- GaIn$_{3}$Cu$_{4}$O$_{8}$ [P2/m], pressurized to 3 GPa: r²SCAN0 calculated band-gap energy 2.85 eV
- GaB$_{12}$C$_{2}$ [R$\bar{3}$m], [0001] axis strained uniaxially by +2.4%: PBE+D3(BJ) calculated band-gap energy 0.00 eV
- In3AlSb4 [Cm], Cm order with 42% unlike pairs: r²SCAN calculated band-gap energy 0.45 eV
- HfWS$_{2}$Se$_{2}$ [P$\bar{6}$m2], in the WMoS$_{2}$Se$_{2}$ lattice: LDA (VWN) calculated band-gap energy 0.00 eV
- sodium aluminum molybdate [P2, No. 3], on the lattice of AgAlMo2O8: SCAN calculated band-gap energy 2.54 eV; vs measured: unstrained NaAlMo2O8 (monoclinic, C2/c): optical gap = 4.5 eV (ceramic, diffuse reflectance)
- Mg2Zn2TeSe3 [Fmm2], -0.75% biaxial strain in the (001) plane: HSE06@PBE calculated band-gap energy 2.39 eV
- rutile-type magnesium difluoride, -1.6% biaxial strain parallel to (001): HSE06@PBE calculated band-gap energy 9.22 eV; vs measured: unstrained MgF2 (P42/mnm): band gap = 12.2 eV
- ZnTiCS [R3m]: revPBE calculated band-gap energy 0.55 eV
- Mg5Au [R32]: LAK calculated band-gap energy 0.00 eV
- BaO2 [Cmcm]: GGA-PBE calculated band-gap energy 2.49 eV
- GeSn2N4 [I-42d], at 4 GPa: HSE06@PBE calculated band-gap energy 1.64 eV
- Pb2ZrRuO6 [R3m], on the lattice of Pb2ZrSnO6: LAK calculated band-gap energy 0.00 eV
- hafnium dioxide [P4$_{2}$/nmc], ε$_{biax}$ = -3.6% in the (001) plane, all other strains zero: GW (G₀W₀@LDA) calculated band-gap energy 6.33 eV; vs measured: unstrained HfO2 (monoclinic, P21/c): band gap = 5.7 eV
- pyrite-type SnO2 [Pa-3]: GGA-PBE calculated band-gap energy 0.55 eV; vs measured: SnO2 (rutile, P42/mnm): band gap = 3.62 eV (298 K)
- lanthanum lutetium oxide [P2$_{1}$/m]: GGA-PBEsol calculated band-gap energy 3.91 eV; vs measured: LaLuO3 (perovskite, Pnma): optical gap = 5.6 eV
- silicon dioxide [I4$_{1}$/amd]: HSE calculated band-gap energy 7.82 eV; vs measured: SiO2 (α-quartz, P3121): band gap = 8.9 eV
- CuPt-ordered In$_{0.5}$Ga$_{0.5}$As [R3m], +3% biaxial strain parallel to (0001): GGA-PBE (remark: doubtful: the gap is so narrow that the bands may be crossed or inverted) calculated band-gap energy 0.09 eV; vs measured: In0.5Ga0.5As (alloy, F-43m): band gap = 0.72 eV (polycrystal, 300 K, direct, n = 5e16 to 2.5e18 cm-3, photoconductivity)
- tantalum(V) oxide [Pmmn]: r²SCAN+D3(BJ) calculated band-gap energy 2.83 eV; vs measured: Ta2O5 (phase not stated): band gap = 4.0 eV (approximate)
- In$_{3}$Te$_{4}$ [R$\bar{3}$m], +2.4% biaxial strain parallel to (0001): vdW-DF-cx calculated band-gap energy 0.00 eV
- Ti3Hg [Pm-3m]: WC calculated band-gap energy 0.00 eV
- Sn$_{2}$InCu$_{3}$Ag$_{2}$ [Pm], -2% biaxial strain parallel to (100): GGA-PBE calculated band-gap energy 0.00 eV
- AlAgCoTi [P4mm]: LDA calculated band-gap energy 0.00 eV
- WMoSe4 [P-6m2]: vdW-DF-cx calculated band-gap energy 0.76 eV; vs measured: Mo0.5W0.5Se2 (monolayer, P63/mmc): optical gap = 1.63 eV (monolayer, 12 K, photoluminescence)
- Ga$_{2}$Al$_{2}$SiO$_{8}$ [C2/m]: GGA-PBEsol calculated band-gap energy 3.35 eV